Calculated properties

monoclinic palladium diarsenide (C2/c, #15) by LAK -> volume 21.4 Å³ per atom; vs observed: PdAs2 (Pa-3): volume 17.87 Å³/atom (diffraction)
Ag3SnF7 (Cm), at 4 GPa by GGA-PBEsol -> volume 13.1 Å³ per atom